Calculated properties

Formula	Symmetry	Case	Method	Remark	Result	measured
Ni2RhY	C2/m, No. 12	-	r2SCAN+rVV10	-	average DOS within approximately ±0.4 eV of the Fermi level 0.750 states/eV per atom; spin polarisation in the vicinity of the Fermi level -43.91 %; max. atomic spin moment m_s 0.533 μ_B	-
Ca2Mn3AgGe4	C222	-	HSE06 hybrid DFT	-	net spin moment 1.34 μB per atom	-
CaIrO3-type GeMgO3	-	-2% biaxial strain in the (010) plane	r2SCAN meta-GGA	-	static dielectric constant ε_0 16.2	unstrained GeMgO3 (Pbca): static permittivity 6.8 (polycrystal, microwave dielectric measurement)
ScZrRhCu	F-43m	+2.25% biaxial strain in the (001) plane	DFT (PBEsol)	without LO-TO splitting	top zone-centre optical mode 248 1/cm	-
BiLu2Te	R-3m, No. 166	-	DFT (PBEsol)	-	C13 53.09 GPa; C33 92.53 GPa; C44 57.20 GPa; Poisson's ratio (Voigt–Reuss–Hill average) 0.276; polycrystalline P-wave velocity 3.304 km/s; transverse sound velocity v_t of the polycrystalline aggregate 1.839 km/s	-
YNi2B2C	I4/mmm	-1.2% biaxial strain in the (100) plane	TASK	-	average DOS within approximately ±0.2 eV of the Fermi level 0.436 states/eV per atom	-
Ca2Co4B4ON	Cmmm	-2.4% uniaxial strain along [100]	r2SCAN+rVV10	-	cell volume per atom 10.0 A^3/atom	-
In2La3	Immm, No. 71	-1.2% biaxial strain in the (010) plane	HSE06 hybrid DFT	without LO-TO splitting	top zone-centre optical mode 150 1/cm	-
AgK3O2Rb2Te	Pmm2, No. 25	-	r2SCAN meta-GGA	-	cell volume per atom 31.6 A^3/atom	-
CaRhSn	P4/nmm	-	PBEsol+DMFT	-	largest local d moment surviving at long times in the paramagnet 0.079 μ_B; largest instantaneous d-shell moment m_inst 1.122 μ_B; quasiparticle mass enhancement 1/Z 1.063	-
BiMg2N	R-3m, No. 166	-	PET-OMat-S (machine-learned potential)	without LO-TO splitting	top zone-centre optical mode 429 1/cm	-
SeTe2Zr3	R32, No. 155	-	DFT (PBEsol)	-	modulus of rigidity (Hill average) 66.71 GPa; E_Hill 166.9 GPa; highest phonon frequency at q = 0 for the cell used in the calculation 237.2 1/cm; ΔE_mix vs. P-6m2 ZrTe and P-6m2 ZrSe 43.48 meV per atom; Poisson's ratio (Voigt–Reuss–Hill average) 0.251; polycrystalline P-wave velocity 5.128 km/s	-